Simulation summary

orthorhombic GeSe, ultrathin sheet, number of layers: 1 / hybrid DFT (HSE06) / computed Eg^dir: 1.544 eV [lab value: GeSe (Pnma): smallest direct gap 1.52 eV (nanostructure, 4 layers, diffuse reflectance)]